First-principles data

Task: estimate the DFT-r2SCAN result for KAu2PSe4 (space group I222) (at 4.5 GPa).
Answer: calculated smallest direct gap 0.345 eV

Q: What does r2SCAN+D3(BJ) give for Al2B2P3As (space group P3m1) (+4.5% shear strain between [0001] and [11-20])?
A: The calculated smallest direct gap is 0.564 eV.

Task: estimate the evGW0@r2SCAN result for ZrSn3S6Se2 (space group R-3m) (on the lattice of TiSn3S6Se2).
Answer: calculated smallest direct gap 1.363 eV

Q: What does DFT-HSE06 give for MgCu2SnSSe3 (space group Cm)?
A: The calculated smallest direct gap is 1.149 eV and the hole mass (harmonic mean over directions) is 0.366 m_e.

Task: estimate the evGW0@r2SCAN result for ScAuGe (space group F-43m) (+0.8% uniaxial strain along [111]).
Answer: calculated smallest direct gap 0.942 eV

Task: estimate the DFT-PBEsol result for CsBaCO3F (space group P-6m2).
Answer: calculated smallest direct gap 4.308 eV

Task: estimate the GW (G0W0 from PBE) result for hexagonal InGaO3 (space group P6_3/mmc).
Answer: calculated smallest direct gap 3.123 eV
Measurements on InGaO3 (β-Ga2O3 type, C2/m) find a band gap of 3.3 eV (approximate).

Q: What does DD-r2SCANH give for gallium(III) oxide (space group R3m)?
A: The calculated smallest direct gap is 4.935 eV.
Experimentally, Ga2O3 (β, C2/m) has a smallest direct gap of 4.9 eV (ARPES).

Q: What does DFT-PBEsol give for AcAgOSe (space group P4/nmm) (+1.5% biaxial strain in the (110) plane, other dimensions held)?
A: The calculated smallest direct gap is 0.888 eV.

Q: What does rev-vdW-DF2 give for Ruddlesden-Popper barium orthostannate (+1.6% biaxial strain in the (001) plane)?
A: The calculated smallest direct gap is 2.884 eV.

Q: What does DFT-HSE06 give for Zn7S2Te5 (space group R3m)?
A: The calculated smallest direct gap is 1.312 eV.

Q: What does rVV10 give for NO2 (space group P-1) (at 4 GPa)?
A: The calculated smallest direct gap is 1.955 eV.

Task: estimate the vdW-DF3-opt2 result for MgZn4SSe4 (space group I-4m2) (+2% uniaxial strain along [001]).
Answer: calculated smallest direct gap 1.395 eV

Q: What does DFT-PBEsol give for NaAu3ZrSe4 (space group P-43m) (remark: doubtful: the gap is so narrow that the bands may be crossed or inverted)?
A: The calculated smallest direct gap is 0.232 eV.

Task: estimate the r2SCAN+D3(BJ) result for LiBSe2 (space group I-42d) (at 1.5 GPa).
Answer: calculated smallest direct gap 2.239 eV

Q: What does DFT-HSE06 give for LaAuO2 (space group P6_3/mmc)?
A: The calculated smallest direct gap is 3.763 eV.

Q: What does DFT-HSE06 give for Rb2AcYSe4 (space group P2/m)?
A: The calculated smallest direct gap is 3.006 eV.

Task: estimate the SCAN result for Cu2InGaTe4 (space group I-42m).
Answer: calculated smallest direct gap 0.175 eV
Experiment gives Cu2InGaTe4 (alloy, I-42d) a band gap of 1.27 eV (film, optical absorption).

Q: What does CAM-B3LYP give for chalcopyrite CuBSe2 (space group I-42d) (-3% uniaxial strain along [001])?
A: The calculated smallest direct gap is 5.090 eV.

Task: estimate the LAK result for YSbO3 (space group R3m).
Answer: calculated smallest direct gap 4.103 eV

Q: What does SCAN0 give for Mg3PCl3 (space group Pm-3m)?
A: The calculated smallest direct gap is 4.360 eV.

Q: What does PBE0 give for rhombohedral germanium monotelluride?
A: The calculated smallest direct gap is 1.687 eV.

Task: estimate the HSE06+D3(BJ) result for W3MoS3Se5 (space group P3m1).
Answer: calculated smallest direct gap 1.346 eV

Task: estimate the r2SCAN+D3(BJ)-ATM result for LiYCl4 (space group C2/m) (+2% uniaxial strain along [010]).
Answer: calculated smallest direct gap 4.389 eV

Q: What does MVS give for CdAlAsSe (space group R3m) (on the lattice of ZnAlAsSe)?
A: The calculated smallest direct gap is 3.175 eV.

Task: estimate the HISS+SOC result for 4H-tin(IV) sulfide.
Answer: calculated smallest direct gap 2.844 eV
Experimentally, SnS2 (P-3m1) has a smallest direct gap of 2.88 eV (optical measurement).

Task: estimate the GW (G0W0 from r2SCAN) result for BaWS4 (space group I4_1/a).
Answer: calculated smallest direct gap 3.031 eV

Q: What does evGW0@r2SCAN give for In2GaAlP4 (space group Cm)?
A: The calculated smallest direct gap is 2.123 eV.

Q: What does AM05+U give for Cd2MgHg2ZnS6 (space group Cm)?
A: The calculated smallest direct gap is 0.894 eV.

Task: estimate the HSEsol result for K4IClBr2 (space group I-4) (+0.75% biaxial strain in the (001) plane).
Answer: calculated smallest direct gap 4.979 eV

Q: What does PBE0-1/3 give for SiGe (space group P-6m2) (+1% biaxial strain in the (0001) plane)?
A: The calculated smallest direct gap is 2.112 eV.

Task: estimate the DFT-HSE06 result for MgCd4S2Se3 (space group R3m) (-3% uniaxial strain along [0001]).
Answer: calculated smallest direct gap 1.895 eV, energy relative to the unstrained cell 5.046 meV/atom and uniaxial stress, positive in tension -1.948 GPa